DFT results

We ran hybrid DFT (HSE06) on α-trisilicon tetranitride (sheared by +5.4% between the [0001] and [11-20] axes) and found that its calculated Eg is 6.01 eV. As measured, unstrained Si3N4 (P31c) has an optical gap of 5.6 eV (powder, diffuse reflectance edge).

When GeH3Cl (monochlorogermane) (Cmc21, No. 36) is calculated with HSE06+D3, the average electron effective mass is 0.57 m0.

We ran DFT (PBEsol) on RhCo3Ni2 (Amm2, No. 38) (-1.2% (001) biaxial strain) and found that its atomic volume is 10.9 Å³ per atom.

When Ca2Ni4AgP3 (P-4m2) is calculated with DFT (r2SCAN), the calculated density is 5.701 g/cm^3, the average nearest-neighbor distance is 2.415 Å, the lattice constant a is 3.989 Å, the c lattice constant is 9.441 Å and the mean distance between the P site and its first-shell neighbors is 2.325 Å.

We ran DFT (LDA) on In3S4 (C2/m, No. 12) and found that its D(E) averaged from about 0.2 eV below to about 0.2 eV above EF is 0.178 states/eV per atom and its energy relative to the Fd-3m phase is -0.07 meV/atom.

We ran rSCAN on Rb2MnF4 (I4/mmm) (remark: doubtful: it includes the strain energy of another functional's geometry) and found that its heat of formation is -2.99 eV atom⁻¹.

When ordered Ba0.25Sr0.5Ca0.25Te (P2/m, No. 10) is calculated with optB88-vdW, the hole eff. mass (directional harmonic avg.) is 0.373 m0.

When BaSr3SeTe3 (Amm2) (+2% biaxial strain in the (010) plane) is calculated with GLLB-SC, the calculated minimum direct band gap is 3.607 eV.

We ran DFT (LDA) on ordered Ga0.5Al0.5Te (P-6m2, No. 187) and found that its lowest optical-branch frequency at the BZ center (negative for an imaginary mode) is 20.63 1/cm.

When TiNBr (R-3m) is calculated with HSE06+D3(BJ), the calculated Eg is 1.42 eV.

We ran AM05 on FePd2Ni5 (I4/mmm, No. 139) (at 1.5 GPa) and found that its magnetic moment is 0.82 μ_B/atom.

We ran GAM on CoNiAl12 (P-1) (-1.2% uniaxial strain along [001]) and found that its atomic volume is 14.4 Å³ per atom.

We ran rev-vdW-DF2 on Pb2Bi2S5 (P3m1, No. 156) (P3m1 ordered phase, 21% dissimilar pairs) and found that its atomic volume is 25.9 Å³ per atom.

We ran DD-r2SCANH on C17H13F3O5S (P-1, No. 2) and found that its calculated Eg is 3.58 eV.

We ran DFT (PBEsol) on Hf8Ru3Pd (P4/mmm) and found that its lowest optical-branch frequency at the BZ center (negative for an imaginary mode) is 35.55 1/cm.

We ran revTPSS on Pb4SnSe2Te3 (R3m, No. 160) and found that its calculated Eg is 0.41 eV.

We ran DFT (PBEsol) on MgV2O5 (Cmcm) (at 6 GPa) and found that its magnetic moment is 0.25 μ_B/atom.

We ran hybrid DFT (HSE06) on MnGaNO (Pca21, No. 29) (remark: not the ground state) and found that its largest local spin magnetic moment μ_spin is 4.516 Bohr magnetons and its 50th-percentile optical transition energy is 8.822 eV.

When AsSe (arsenic monoselenide) (C2/c, No. 15) (at 3 GPa) is calculated with M11 (remark: doubtful: differences from other cells or methods may come from unequal k-meshes, smearings or other settings), the calculated minimum direct band gap is 5.779 eV.

We ran DFT (PBEsol) on Sc2MnNi2 (Immm) (remark: not the ground state) and found that its atomic volume is 15.3 Å³ per atom.

We ran DFT (PBEsol) on Pd3CoPtNi5 (Pm, No. 6) (using the Fe3CoPtNi5 cell parameters) and found that its D(E) averaged from about 0.2 eV below to about 0.2 eV above EF is 1.277 states/eV per atom, its spin polarization near the Fermi level is -62.29 % and its largest local spin magnetic moment μ_spin is 1.873 Bohr magnetons.

We ran DFT (r2SCAN) on FeRh2Ge (Fm-3m, No. 225) (using the FeCo2Ge cell parameters) and found that its magnetic moment is 0.89 μ_B/atom. Experimentally, unstrained FeRh2Ge (phase not stated) has a saturation moment per atom of 0.547 μB (77 K, in 3 kOe).

When C9H5F3MoO3 (P1, No. 1) (at 8 GPa) is calculated with r2SCAN+D3(BJ), the calculated Eg is 3.35 eV.

When Nb4AlN3 (P63/mmc) is calculated with DFT (r2SCAN), the atomic volume is 12.5 Å³ per atom.